compound  space group  system  experiment  method  remark  result
tetragonal InGa₂PBi₂  I4̄m2  -1% uniaxial deformation along [100]  -  PBEsol  -  c-axis length 18.89 Å; density 6.675 g/cm3; mean distance to the closest neighbouring atom 2.613 Å; shortest center-to-vertex distance in the Ga coordination polyhedron 2.472 Å; longest center-to-vertex distance in the Ga coordination polyhedron 2.705 Å; mean ε_trans 0.360 %
triclinic Li₂CuW₂O₈  P1̄  -1.5% uniaxial deformation along [100]  unstrained Li2CuW2O8 (P-1): ordered moment 0.65 μB (for Cu, 1.5 K, neutron powder diffraction)  revPBE  -  directional harmonic mean hole mass ⟨1/mh*⟩⁻¹ 1.432 m_e; largest on-site spin moment 0.570 μ_B
GaN  R-3m  -  GaN (P63mc): volume 11.52 Å³/atom (diffraction)  r²SCAN  -  average volume per atom 12.0 A^3/atom
TiSi3C4  P3m1  -4.5% uniaxial strain along [11-20], other dimensions held  -  LDA  -  calculated electronic band gap 0.86 eV
trigonal CuInS₂ (copper indium sulfide)  P3m1  -  -  PET-MAD-S 1.6+D3(BJ) (machine-learned potential)  -  ΔE (vs. I4̄2d phase) 78.70 meV per atom
cubic BaFeO₃  Pm3̄m  alternating spin-up and spin-down (001) planes  BaFeO3 (cubic perovskite, Pm-3m): saturation moment per atom 0.7 μB (powder, in a saturating field, magnetisation)  HSE06  -  magnetization M 0.00 μ_B/atom
tetragonal Sr₂AlNbO₆ (strontium aluminum niobate)  P4/mmm  -  -  MACE-MPA-0 (machine-learned potential)  -  shear modulus (VRH average) 97.29 GPa; aggregate Young's modulus Y (VRH) 242.2 GPa; C11 316.9 GPa; C12 94.01 GPa; C13 95.06 GPa; C33 235.2 GPa
hexagonal YScO₃ (yttrium scandate)  P6₃/mmc  -1.5% (0001) biaxial strain  -  PET-OMat-S+D3(BJ) (machine-learned potential)  -  average volume per atom 13.3 A^3/atom
tetragonal Pb₂TeS  P4/mmm  shear strain of +5.4% between the [110] and [001] directions  -  PET-OMAD-S (machine-learned potential)  -  lowest optical-branch frequency at the BZ center (negative for an imaginary mode) -84.47 cm⁻¹
CsCl-type HgMn  Pm3̄m  -0.5% uniaxial deformation along [001]  unstrained HgMn (Pm-3m): ordered moment 3.9 μB (for Mn, neutron diffraction)  PBEsol  -  density of states within about 0.4 eV of the Fermi energy 0.586 states/eV per atom; largest on-site spin moment 3.550 μ_B; E(ε) − E(0) -0.062 meV per atom; σ (uniaxial, tension positive) 0.017 GPa
Zr3WRu2Si3  Amm2  +1.5% biaxial strain in the (001) plane  -  PET-OMAD-S (machine-learned potential)  -  E(ε) − E(0) 7.126 meV per atom; ⟨σ∥⟩ (tension positive) 4.716 GPa
α-Si3N4  P31c  +5.4% shear strain between [0001] and [1-100]  -  PBEsol  doubtful  directional harmonic mean hole mass ⟨1/mh*⟩⁻¹ 1.361 m_e